First-principles data

IrAlSi6 (R-3)
functional: HSE
calculated minimum vertical gap between the valence and conduction bands: 1.45 eV

Ag2ScIrO4 (P-31m), temperature: 300, grain: 50
functional: r²SCAN
largest eigenvalue of κ_lat (r2SCAN, phonon BTE, T = 300 K): 9.16 W m⁻¹ K⁻¹
direction-averaged phonon thermal conductivity of the isotopically pure crystal at room temperature from the Boltzmann transport equation with r2SCAN: 7.42 W m⁻¹ K⁻¹
four-phonon scattering fraction for heat-carrying modes at room temperature from the Boltzmann transport equation with r2SCAN: 16.9 %
r2SCAN BTE mean free path Λ50 at 50% thermal conductivity accumulation at room temperature: 45.4 nm
aa component of the lattice thermal conductivity tensor at room temperature (BTE with r2SCAN force constants): 6.51 W m⁻¹ K⁻¹
b-axis lattice thermal conductivity at room temperature from the Boltzmann transport equation with r2SCAN: 6.51 W m⁻¹ K⁻¹

Be2Si2AsP3 (C2)
functional: HSE
calculated band gap: 1.65 eV

MgHf5TiTaCo7Sb8 (R3m), temperature: 300
functional: Boltzmann equation in PET-MAD, on a structure that the potential relaxed and DFT didn't
proportion of lattice thermal conductivity due to interband phonon tunnelling at room temperature (Boltzmann transport, machine-learned interatomic potential): 4.76 %
fraction of the scattering of heat-carrying phonons arising from four-phonon (4ph) processes at room temperature in a Boltzmann transport calculation with a machine learning interatomic potential (MLIP): 3.8 %
MFP below which phonons contribute 50% of κ_lat at room temperature (ML potential, BTE): 39.3 nm
κ_lat (a axis, 300 K, MLIP-BTE): 6.90 W m⁻¹ K⁻¹
bb component of the lattice thermal conductivity tensor at room temperature (BTE with MLIP force constants): 6.90 W m⁻¹ K⁻¹
lattice thermal conductivity along the c axis at room temperature (BTE, MLIP): 1.91 W m⁻¹ K⁻¹

zinc-blende boron phosphide
functional: evGW0
calculated band gap: 2.22 eV
measured: band gap 2.1 eV

ScTe (Fm-3m)
functional: r2SCAN+rVV10
majority-minus-minority spin polarisation of the current: 0.00 %
√⟨v_F²⟩: 5.98 10⁵ m/s
smallest unscreened plasma frequency for any polarisation direction: 5.19 eV
resistivity–MFP product: 11.3 10⁻¹⁶ Ω m²
ρ × λ (best axis): 11.3 10⁻¹⁶ Ω m²
ρ × λ (worst-case axis): 11.3 10⁻¹⁶ Ω m²

AlMoF6 (R-3), temperature: 300
functional: Boltzmann equation in the hybrid HSE06
HSE06 mean relative line width of the phonon modes at room temperature from the Peierls-Boltzmann equation: 2.03 %
κC/(κP + κC) at room temperature (phonon BTE, HSE06): 5.07 %

Rh4NbV3O16 (P1)
functional: r2SCAN+U
E_f: -1.87 eV atom⁻¹